formula	symmetry	case	method	remark	result	measured
chalcopyrite CuAlS2	I-42d	-	TASK	-	calculated energy difference ΔEg between the smallest direct and fundamental band gaps in TASK 0.00 eV	-
W2GaC	P63/mmc	-	G0W0@r2SCAN	-	hot-electron lifetime at 2 eV (G0W0) 4.8 fs; G0W0 electron inelastic scattering length at 2 eV 2.26 nm; G0W0 electron inelastic scattering length at 5 eV 0.9 nm; τh at 2 eV (G₀W₀) 6.4 fs; G0W0 hole inelastic mean free path at 2 eV 2.9 nm	-
Sm5Ir2Bi	I4/mcm	(001) surface	r2SCAN	-	work function 3.64 eV	-
SrP₈	P-1	-	r2SCAN	-	average volume per atom 21.5 Å^3/atom	-
pyrite-type GeN2	Pa-3	(100) surface	r2SCAN	-	ionization potential (IP) 5.17 eV	-
rhombohedral LaWN₃	-	-	AMSET without the carriers' screening of phonons (r2SCAN's bands fitted to HSE06's, with spin-orbit coupling)	-	electron mobility at 900 K (AMSET) 5 cm2/V·s; maximum n-type power factor at 900 K (AMSET) 17.5 μW/(cm K²); AMSET thermopower at n = 10¹⁹ cm⁻³ and T = 900 K -524 uV/K; peak dimensionless figure of merit for electron carriers at 900 K with an assumed phonon thermal conductivity κph 0.92; AMSET electron mobility along the second-best axis at 900 K 5 cm2/V·s; electron POP scattering rate at 900 K (undoped crystal) 237.5 per ps	-
Ca₃Ta₆O₁₁	P-3m1	-	DD-RSH-CAM with spin-orbit coupling	-	calculated bandgap difference (lowest direct − fundamental, DD-RSH-CAM) 0.48 eV	-
AgIn3Sb2Te2	P-4m2	-	r2SCAN	-	calculated Kane parameter Ep for the transition across the lowest direct bandgap 5.84 eV	-
HfZr2N	C2221	-	r2SCAN	-	volumetric mass density 8.64 g/cm^3; signed distance to the hull of all other phases (positive above) 2 meV per atom; crystal binding energy relative to isolated atoms 6.68 eV per atom; N(EF) 0.34 per eV per atom	-
Y2GeO5	C2/c	-	r2SCAN	-	volumetric mass density 4.86 g/cm^3; signed distance to the hull of all other phases (positive above) -2 meV per atom; crystal binding energy relative to isolated atoms 6.47 eV per atom	Y2GeO5 (phase not stated): density 4.83 g/cm³
Zr₈O₃N	P2/m	(0 1 0)-oriented surface	r2SCAN	-	surface formation energy 1.83 J/m²	-
Zr₄ON₃	Cmmm	-	phonons alone in r2SCAN, at 300 K	-	r2SCAN electron mean free path at 300 K, including any spin-orbit correction 3.7 nm; phonon contribution to the electrical resistivity at 300 K 28.86 μΩ cm	-
AlSiS	R-3m	-	first-order quasi-harmonic phonons in HSE06+D3 (with r2SCAN's k-mesh correction)	relaxed again to a c axis 9% shorter than its try's	coefficient of linear thermal expansion αb along b at 300 K calculated with the HSE06 hybrid functional 3.6 ×10⁻⁶ K⁻¹; HSE06 linear thermal expansivity parallel to c at T = 300 K 6.2 ×10⁻⁶ K⁻¹	-
BeHgSi2As4	I-4	-	HSE06	-	calculated Eg 1.69 eV	-
MnAu₄	I4/m	-	r2SCAN+DMFT at 600 K with a fixed double counting, paramagnetic, from the conductivity under 0.5 eV	-	ħω_p (DMFT, σ(ω) integrated from 0 to 0.5 eV) 4.64 eV	-
Sc2InAl2	Cmmm	-	r2SCAN, quasi-harmonic to first order	-	mean linear thermal expansion coefficient at 300 K from r2SCAN 12.3 ×10⁻⁶ K⁻¹; average linear thermal expansion coefficient from 300 to 1000 K calculated with r2SCAN 13.1 ×10⁻⁶ K⁻¹; Grüneisen γ (300 K, r²SCAN) 1.519; thermal pressure coefficient αK_T at 300 K calculated with r²SCAN 2.93 MPa/K	-
YbHg2	P6/mmm	-	r2SCAN	-	average volume per atom 24.3 Å^3/atom	YbHg2 (P-3m1): volume 24.45 Å³/atom (diffraction)
PrNi₂Bi₂	P4/nmm	(2 1 1)-oriented surface, treated as non-magnetic	r2SCAN+rVV10	-	surface formation energy 0.92 J/m²	-
NbSi	Pnma	-	r2SCAN	-	average volume per atom 15.4 Å^3/atom	-
HfVGe	I4/mmm	(0 0 1)-oriented surface	r2SCAN	-	surface formation energy 2.03 J/m²	-
ZnAlAsSe	R3m	-	r2SCAN	-	κL along the highest-κ direction at 300 K (r2SCAN, BTE) 19.25 W/(m K)	-
Gd₂Zr₂O₇ pyrochlore	-	temperature: 300	Boltzmann equation in PBEsol	-	mean frequency-normalised phonon broadening at 300 K from Boltzmann transport with the PBEsol functional 14.00 %	-
CdSnAsP	I212121	(102) surface	r2SCAN	-	surface formation energy 0.64 J/m²	-
CoRuF6	R-3	-	r2SCAN	-	average volume per atom 12.4 Å^3/atom	-